compound  space group  system  method  result  experiment
monoclinic MnC2O6  P21/c  (001)-plane biaxial strain: -1.2%  r2SCAN+D3(BJ)  a-axis length 4.650 Å; cell length b 6.632 Å; unit cell dimension c 7.789 Å; ρ_calc 2.454 g/cm^3; mean nearest-neighbor separation 1.351 Å; shortest O–X distance (X in the first shell) 1.267 Å  -
Gd6Hf3W4Fe  P63/mmc  -  PBE+U  a-axis length 9.009 Å; unit cell dimension c 9.031 Å  -
AlBN2  Pm  +2.4% biaxial strain in the (001) plane  rev-vdW-DF2  a-axis length 3.209 Å; cell length b 2.862 Å; unit cell dimension c 4.388 Å; ρ_calc 2.773 g/cm^3; mean nearest-neighbor separation 1.546 Å; shortest B–X distance (X in the first shell) 1.376 Å  -
monoclinic HfTiSi2O8  Pm  (001)-plane biaxial strain: -3%  GGA-PBE  a-axis length 4.316 Å; cell length b 2.829 Å; unit cell dimension c 9.356 Å; ρ_calc 5.966 g/cm^3; mean nearest-neighbor separation 1.852 Å; shortest Ti–X distance (X in the first shell) 1.901 Å  -
rhombohedral Mn8TlO13  R-3  -  PBE+U  a-axis length 7.852 Å; unit cell dimension c 14.45 Å  -
trigonal TiMoS2Se2  P3m1  (0001)-plane biaxial strain: +1.5%  rVV10  a-axis length 3.413 Å; unit cell dimension c 12.48 Å; ρ_calc 4.826 g/cm^3; mean nearest-neighbor separation 2.503 Å; shortest S–X distance (X in the first shell) 2.432 Å; first-shell S bond distance (max.) 2.472 Å  -
orthorhombic HfTiGe2  Pmmn  -  GGA-PBE  a-axis length 3.817 Å; cell length b 7.542 Å; unit cell dimension c 4.898 Å; ρ_calc 8.753 g/cm^3; mean nearest-neighbor separation 2.668 Å  -
rutile TiO2  P42/mnm  +2.4% [001] uniaxial strain  GGA-PBE  a-axis length 4.608 Å; unit cell dimension c 3.039 Å; ρ_calc 4.110 g/cm^3; mean nearest-neighbor separation 1.980 Å; shortest O–X distance (X in the first shell) 1.980 Å; first-shell O bond distance (max.) 1.989 Å  unstrained TiO2 (rutile, P42/mnm): density 4.26 g/cm³ (specific gravity); unstrained TiO2 (tP6, P42/mnm): a = 4.59 Å
bct Sn  I4/mmm  -  GGA-PBEsol  a-axis length 3.898 Å; unit cell dimension c 3.430 Å; ρ_calc 7.562 g/cm^3; mean nearest-neighbor separation 3.247 Å; shortest interatomic distance involving Sn 3.247 Å  a = 3.182, c = 5.831 Å (diffraction); Sn (white tin (β, body-centred tetragonal), I41/amd): density 7.3 g/cm³
monoclinic PdSeO4  C2/c  -  GGA-PBEsol  a-axis length 7.814 Å; cell length b 6.409 Å; unit cell dimension c 7.666 Å; ρ_calc 4.366 g/cm^3; mean nearest-neighbor separation 1.742 Å; β angle of the conventional unit cell 98.80 °  a = 8.171, b = 5.286, c = 8.115 Å (single crystal, single-crystal X-ray diffraction, on the paper's own axes)
Be  P63/mmc  +1.6% biaxial strain in the (0001) plane  GGA-PBEsol  a-axis length 2.295 Å; unit cell dimension c 3.544 Å; ρ_calc 1.852 g/cm^3; mean nearest-neighbor separation 2.212 Å; shortest Be–X distance (X in the first shell) 2.212 Å; first-shell Be bond distance (max.) 2.295 Å  unstrained Be (hexagonal, P63/mmc): a = 2.29 Å, density 1.82 g/cm³ (293 K)
orthorhombic In3GaAs4  Amm2  -  GGA-PBE  a-axis length 4.299 Å; cell length b 8.607 Å; unit cell dimension c 12.17 Å; ρ_calc 5.263 g/cm^3; mean nearest-neighbor separation 2.590 Å; shortest In–X distance (X in the first shell) 2.639 Å  -